Calculated properties

## In2Ga3AlAs6 (#6), neutral V_{In} (site 1 of 2), 24-atom cell, from the pure elements
DFT-LDA results
remark: doubtful: it includes the strain energy of another functional's geometry
E_form: 3.26 eV

## Hf4CN (#65), (010) surface, 11.4 Å film
DFT (PBE) results
workfunction: 3.47 eV

## InAlP2 (#115), neutral V_{In}, 32-atom cell
RPBE results
remark: doubtful: the moment doesn't fit the electron count, so bands are partly filled on this k-mesh
total spin moment per cell: 0.776 μ_B
largest on-site spin moment: 0.129 μ_B

## Sb4Se3Te3 (Pm), sheet, 2 layers
PBE+D3(BJ) results
computed minimum direct band gap: 0.483 eV

## TaNbC2 (P3m1), Pb substituting for Ta, 1 in 9
PET-OMAD-S (machine-learned potential) results
energy of substitution: 4.83 eV

## Ti2Sn2S4TeSe3, freestanding sheet
PW91 results
remark: doubtful
workfunction: 5.87 eV

## Ti2SiGe (#12)
DFT (PBEsol) results
frequency of the lowest Γ-point optical mode (negative values denote imaginary frequencies): 100.0 cm-1

## As2Te3, neutral Te_{As} in a sheet, 30-atom cell
r2SCAN meta-GGA results
remark: doubtful
IP: 4.69 eV

## xenotime YPO4 (#141)
DFT-LDA results
remark: doubtful: it includes the strain energy of another functional's geometry
E_form: -3.38 eV atom⁻¹

## Sn3CGe2 (#156), (11-20) surface, 4.1 Å film
PBE+rVV10L results
IP: 4.50 eV

## Nb4NiSi (#124), Cu_{Ni}, 1 in 4
DFT (PBEsol) results
energy of substitution: 0.81 eV

## GeSiO4 (#4)
MACE-MPA-0 (machine-learned potential) results
average volume per atom: 15.9 Å^3/atom

## β-Ga2O3 (C2/m), (100) surface, 6.1 Å film
DFT (PBE) results
CBM depth below vacuum: 4.98 eV
experimental value: electron affinity 4 eV (single crystal, (100) face, photoemission spectroscopy)

## KIn2Ga2 (#139), (100) surface, 6.9 Å film
DFT (PBEsol) results
remark: doubtful
mean density of states in a window of roughly ±0.2 eV centred on E_F: 0.465 states/eV per atom

## TiWCr2C2 (#99), (110) surface, 4.3 Å film
DFT (PBEsol) results
remark: doubtful
workfunction: 4.43 eV

## In2PSb (#160)
DFT (PBE) results
frequency of the lowest Γ-point optical mode (negative values denote imaginary frequencies): 41.22 cm-1

## RbO3Cl (R3m), neutral Cl vacancy, 35-atom cell, from the pure elements
PBEsol+D3(BJ) results
remark: doubtful: it includes the strain energy of another functional's geometry
E_form: 1.37 eV

## HfGeO4 (#13)
DFT (PBEsol) results
remark: doubtful
harmonic average of the effective mass of holes over crystal directions: 2.380 m₀

## K4Na2Al2As3P (Cm)
DFT (PBE) results
average volume per atom: 27.4 Å^3/atom

## K2AgBiSb2 (P-4m2), Hf substituting for Bi, 1 in 4
DFT (PBEsol) results
mean density of states in a window of roughly ±0.4 eV centred on E_F: 0.130 states/eV per atom

## diamond-cubic Ge (Fd-3m), (001) surface, 7.1 Å film, hydrogen-capped
PET-OMat-S (machine-learned potential) results
surface energy referenced to the bulk and molecular H2: 0.469 J/m²

## BiSbSeTe2 (#160), freestanding sheet, 2 layers
PBE+D3(BJ) results
remark: doubtful: differences from other cells or methods may come from unequal k-meshes, smearings or other settings
harmonic average of the effective mass of holes over crystal directions: 0.245 m₀

## Li2HfF6 (#162), (10-10) surface, 12.9 Å film
r2SCAN meta-GGA results
IP: 9.27 eV

## zinc-blende ZnS (#216), neutral V_{Zn}, 32-atom cell, Zn-rich
PET-OMat-S (machine-learned potential) results
E_form: 4.18 eV

## TaReSi4 (#12)
PET-MAD-S 1.6 (machine-learned potential) results
remark: without LO-TO splitting
top zone-centre optical mode: 400 cm-1

## HfVGe (#139)
PET-MAD-S 1.6 (machine-learned potential) results
average volume per atom: 16.4 Å^3/atom

## Ti4S4TeSe3, Cl_{Se} in a sheet, 1 in 9
PET-MAD-S 1.6 (machine-learned potential) results
energy of substitution: -1.18 eV

## Ag3Zn3Ga2 (#38)
r2SCAN meta-GGA results
mean density of states in a window of roughly ±0.4 eV centred on E_F: 0.245 states/eV per atom

## ScSbSe2Te (#160), freestanding sheet, 1 layer
HSE06 hybrid DFT results
computed E_g: 1.02 eV

## RhIrO4 (#65), (100) surface, 12.8 Å film
DFT (PBE) results
workfunction: 6.37 eV

## SiSn (Cm), neutral Sn vacancy (site 5 of 5), 30-atom cell, Sn-rich
DFT (PBEsol) results
E_form: 0.10 eV

## Ag2GaSn (#187)
PET-OMAD-S (machine-learned potential) results
E_form: 0.05 eV atom⁻¹